DFT results

tetragonal CuRbCl2 (I4/mcm)
functional: r2SCAN+rVV10
volume per atom: 28 Å^3/atom

YIrSb (Pnma)
functional: DFT (r2SCAN)
volume per atom: 21 Å^3/atom

cubic Cd4B6O12Te (I-43m)
functional: DFT (r2SCAN)
volume per atom: 11 Å^3/atom

AgNbSe3 (Cmcm)
functional: r2SCAN+rVV10
volume per atom: 21 Å^3/atom

tetragonal Ni2MgAc2 (P4/mbm)
functional: DFT (r2SCAN)
volume per atom: 25 Å^3/atom

orthorhombic NbZrGe (Pnma)
functional: DFT (r2SCAN)
volume per atom: 19 Å^3/atom

orthorhombic AlRh2Ca2 (Immm)
functional: DFT (r2SCAN)
volume per atom: 20 Å^3/atom

cubic Th3Sb (Pm-3m)
functional: DFT-PBE
volume per atom: 30 Å^3/atom

tetragonal Pd4Se (P-421c)
functional: DFT (r2SCAN)
volume per atom: 16 Å^3/atom

Heusler AlZrCu2 (Fm-3m)
functional: DFT-PBE
volume per atom: 15 Å^3/atom

monoclinic PtPb7I16 (C2/m)
functional: rev-vdW-DF2
volume per atom: 42 Å^3/atom

beta-Co, non-spin-polarized
functional: DFT-PBE
volume per atom: 10 Å^3/atom
observed: Co (Fm-3m): volume = 11.17 Å³/atom (diffraction)

TmRuSi (P4/nmm)
functional: DFT (r2SCAN)
volume per atom: 18 Å^3/atom

tetragonal AlCuSiSe4 (I-4)
functional: r2SCAN+rVV10
volume per atom: 22 Å^3/atom

LaIr2B2 (Fddd)
functional: DFT-PBE
volume per atom: 15 Å^3/atom

monoclinic NbOBr2 (C2)
functional: r2SCAN+D4
volume per atom: 23 Å^3/atom